## WS$_3$ (P6/mmm, #191)
revPBE results
electronic density of states near the Fermi level (within about 0.4 eV): 0.521 states/eV per atom

## MoTiSe$_2$ (P$\bar{3}$m1, #164)
PET-OMat-S (machine-learned potential) results
volume: 16.9 Å³/atom

## ScLuSi$_2$O$_7$ (C2, #5), +3.6% biaxial strain parallel to (100), zero out-of-plane strain
optB88-vdW results
calculated band gap E$_g$: 4.31 eV

## Y$_2$SiGeO$_7$ (Cm, #8), -1% strain applied along the [010] axis
DFT-PBEsol results
strain energy: 0.421 meV atom⁻¹
longitudinal stress in uniaxial tension (+) or compression (−): -0.866 GPa

## ScLi$_6$Pb (R$\bar{3}$m, #166)
DFT-PBE results
lowest ω$_{opt}$(Γ) (< 0 if imaginary): 34.30 1/cm

## bcc Cu
DFT (LDA) results
volume: 10.9 Å³/atom
experiment: Cu (Fm-3m): volume = 11.60 Å³/atom (diffraction)

## InScN$_2$ (Pmm2, #25), under biaxial strain of +0.75% in the (001) plane
SCAN results
CBM effective mass: 0.23 m_0

## NbTiHf$_2$N$_4$ (Pmmm, #47)
RPBE results
electronic density of states near the Fermi level (within about 0.2 eV): 0.385 states/eV per atom

## ScInNAs (P3m1, #156)
DFT-PBE results
lowest ω$_{opt}$(Γ) (< 0 if imaginary): 83.03 1/cm

## SnCdF$_6$ (R$\bar{3}$, #148)
PBE0 results
calculated minimum direct band gap: 6.726 eV

## α-cristobalite-like CO$_2$
DFT-PBEsol results
harmonic average of the effective mass of holes over crystal directions: 1.380 m_0
shear modulus (VRH average): 138.8 GPa
E$_{Hill}$: 311.0 GPa
elastic stiffness c11: 354.6 GPa
elastic stiffness c12: 25.21 GPa
elastic stiffness c13: 67.39 GPa
experiment: CO2 (solid, Pa-3): Young's modulus = 13.12 GPa (80 K)

## AgNb (Cmmm, #65)
DFT (LDA) results
electronic density of states near the Fermi level (within about 0.2 eV): 0.755 states/eV per atom
mean Fermi velocity ⟨v$_F$⟩: 5.455 10⁵ m/s

## sarcopside-type Ni$_3$P$_2$O$_8$ (P2$_1$/c, #14), ε = +3% along [010], all other strain components zero
PET-OMat-S (machine-learned potential) results
strain energy: 6.303 meV atom⁻¹
longitudinal stress in uniaxial tension (+) or compression (−): 6.003 GPa

## ε-InSe
PBE+D3(BJ) results
B$_0$: 28 GPa
experiment: InSe (3-layer polytype, R3m): bulk modulus = 35 GPa (ultrasonic measurement)

## Hf$_4$S$_5$Se$_2$Te (Cm, #8)
DFT-PBEsol results
calculated band gap E$_g$: 0.00 eV

## TaSiC$_2$ (Pm, #6)
DFT (r2SCAN) results
d$_{min}$(Ta–first shell): 2.015 Å
longest Ta–X distance (X = first-shell neighbor): 2.178 Å

## ZnPbSe$_2$ (R$\bar{3}$m, #166)
PET-MAD-S 1.6 (machine-learned potential) results
volume: 23.7 Å³/atom

## Ta$_3$Mn$_3$YGe$_6$ (P6mm, #183)
PET-OMat-S (machine-learned potential) results
remark: without LO-TO splitting
highest optical phonon frequency at Γ: 288 1/cm

## HfSi2O6 (C222)
DFT-PBE results
lowest ω$_{opt}$(Γ) (< 0 if imaginary): -57.63 1/cm
relative permittivity ε$_r$ (electronic contribution, averaged over directions): 2.489

## TiCrN2 (P4/mmm), +2.4% biaxial strain in the (110) plane, other dimensions held
optB86b-vdW results
net magnetization: 0.62 μB per atom

## Cd$_2$AsCl (R3m, #160)
CHGNet 0.3.0+D3(BJ) (machine-learned potential) results
remark: doubtful: it relaxed to a cell whose proportions differ from the given one's by over 8%
volume: 28.1 Å³/atom

## Ti2InC (P63/mmc), at 9 GPa
PW91 results
volume: 14.3 Å³/atom

## Ag3As (Pmm2), -1% biaxial strain in the (001) plane
DFT (r2SCAN) results
calculated band gap E$_g$: 0.00 eV

## TiSiO$_4$ (F$\bar{4}$3m, #216), at a pressure of 6 GPa
BLYP results
CBM effective mass: 3.44 m_0

## Zn$_4$Mg$_2$S$_3$Te$_3$ (P3m1, #156)
PET-OMat-S (machine-learned potential) results
B$_0$: 48 GPa

## Al$_9$Fe$_2$Ba (P6/mmm, #191), under biaxial strain of -0.5% in the (0001) plane
DFT-PBE results
strain energy: 0.440 meV atom⁻¹
average in-plane stress (σ$_{xx}$ + σ$_{yy}$)/2 (tensile > 0): -0.748 GPa

## rocksalt GaP
MS2 results
volume: 16.8 Å³/atom
experiment: GaP (F-43m): volume = 20.24 Å³/atom (diffraction)

## Sn$_6$C$_5$ (C2/m, #12)
vdW-DF-cx results
remark: doubtful: it includes the strain energy of another functional's geometry
formation energy: 1.08 eV atom⁻¹

## InVSe4 (P2/m), +1.5% shear strain between [001] and [010]
PBE+D3(BJ) results
net magnetization: 0.07 μB per atom

## CoFe$_7$ (Pmmm, #47)
PET-OMat-S (machine-learned potential) results
B$_0$: 36 GPa

## Eu2WB2 (P42/mnm)
PBE+U results
net magnetization: 2.89 μB per atom

## YSc2InN4 (P4mm), -2.25% biaxial strain in the (001) plane
PET-MAD-S 1.6 (machine-learned potential) results
lowest ω$_{opt}$(Γ) (< 0 if imaginary): 113.6 1/cm